trigonal InAlV2O8 (space group P-3m1) by PBE+U -> mean atomic volume 13.0 Å³/atom
wurtzite gallium(III) arsenide, +0.75% biaxial strain in the (0001) plane by PET-OMAD-S (machine-learned potential) -> mean atomic volume 23.0 Å³/atom [experiment: unstrained GaAs (F-43m): volume = 22.59 Å³/atom (diffraction)]